First-principles data

DFT (PBEsol) gives D022 VPt3 (space group I4/mmm) (-1% [110] uniaxial strain) an average lateral strain of 0.284 %. Measurements on TlI (Cmcm) find a band gap of 2.8 eV. HSE06@PBE gives thallium iodide (space group F-43m) a calculated energy band gap of 3.18 eV. DFT-LDA gives the niobium rhenium sulfide NbReS4 (space group P-6m2) a density of states N(E) averaged over approximately EF ± 0.2 eV of 0.763 states/eV per atom. HSE06@PBE gives the aluminum tin oxide Al2SnO5 (space group Cmcm) a calculated energy band gap of 4.93 eV. As measured, unstrained K2SiF6 (Fm-3m) has a volume of 14.99 Å³/atom (diffraction). BLYP gives cubic potassium hexafluorosilicate (+1.6% [001] uniaxial strain) a volume per atom of 15.1 Å^3/atom. HSE06@PBE predicts that Sn3GeSi2N8 (space group Imm2) ([001]–[010] shear strain: +3.38%) has a calculated energy band gap of 1.99 eV. SevenNet-0 (machine-learned potential) gives the gadolinium lanthanum oxide GdLaO3 (space group P3m1) a softest optical mode frequency at q = 0 (negative if unstable) of 91.86 cm⁻¹. In the lab, unstrained Mn2Sb (P4/nmm) shows a saturation moment per atom of 0.553 μB (polycrystal, SQUID magnetometry). revTPSS gives dimanganese antimonide (space group P4/nmm) ([001]–[110] shear strain: +4.5%) (remark: not the ground state) a magnetization M of 1.78 μB/atom.